First-principles data

[vdW-DF3-opt2] Al2GaN3 (space group I-4m2, no. 119), +2.4% uniaxial deformation along [100]: calculated bandgap = 3.08 eV; vs experimental value: Al2GaN3 (alloy, P63mc): band gap = 4.87 eV (film, optical transmittance and reflectance)
[RS-DDH] Hf2SnGeO8 (space group C222): calculated bandgap = 5.60 eV